First-principles data

| Formula | Symmetry | Case | Functional | Remark | Result | lab value |
|---|---|---|---|---|---|---|
| intermetallic YNb₂Al₄ | No. 139 | - | MACE-MPA-0 (machine-learned potential) | - | average volume per atom 19 Å3/atom | - |
| magnesium tin sulfide Mg₆SnS₈ | No. 225 | - | r2SCAN | - | heat of formation -1.5 eV atom⁻¹ | - |
| P₂S₃ (diphosphorus trisulfide) | No. 14 | - | HSE06+D3(BJ) | - | theoretical electronic band gap 3.2 eV | - |
| Sn₄PbSeTe₄ | No. 139 | - | PET-MAD-S 1.6 (machine-learned potential) | - | polycrystalline shear modulus in the Voigt-Reuss-Hill approximation 19.60 GPa; VRH Young's modulus 50.42 GPa; elastic stiffness coefficient c11 66.41 GPa; elastic stiffness coefficient c12 43.41 GPa; elastic stiffness coefficient c13 7.92 GPa; elastic stiffness coefficient c33 102.4 GPa | - |
| titanium tungsten indium carbide TiWInC | No. 186 | - | HSE06 | - | lowest Γ-point phonon frequency excluding acoustic modes (imaginary reported as negative) 62.48 cm-1 | - |
| Ge₂MnSe₄ | No. 166 | - | rVV10 | - | heat of formation -0.3 eV atom⁻¹ | - |
| palladium nickel arsenide PdNiAs | No. 189 | - | MACE-MPA-0 (machine-learned potential) | - | heat of formation -0.3 eV atom⁻¹ | - |
| intermetallic TiW | No. 227 | in the VW lattice | HSE06 | without LO-TO splitting | top zone-centre optical mode 286 cm-1 | - |
| RuCu | I41/amd | - | HSE06 | - | DOS near EF (about ±0.2 eV) 0.755 states/eV per atom; ⟨vF⟩ 4.232 10⁵ m/s | - |
| Ge₂N₂O | No. 36 | - | OFR2 | - | average volume per atom 14 Å3/atom | volume = 13.68 Å³/atom (diffraction) |
| intermetallic MgLa₂ | No. 63 | - | SevenNet-l3i5 (machine-learned potential) | - | lowest Γ-point phonon frequency excluding acoustic modes (imaginary reported as negative) 23.30 cm-1 | - |
| SiGeC₂ | No. 115 | - | AM05 | - | theoretical electronic band gap 1.4 eV | - |
| Y₂SbTe | No. 160 | - | optB88-vdW | - | average volume per atom 30 Å3/atom | - |
| CdHgS2 | Pmc21 | - | r2SCAN | - | heat of formation -0.5 eV atom⁻¹ | - |
| InSiTe2S | C2 | at 1 GPa | r²SCAN+D3(BJ) | - | longest Te–X distance (X = first-shell neighbor) 2.506 Å; volume change -3.672 % | - |
| SiSe₂ (silicon(IV) selenide) | No. 92 | - | PET-OMat-S (machine-learned potential) | - | highest Gamma-point phonon wavenumber of the calculated cell 385.4 cm-1 | - |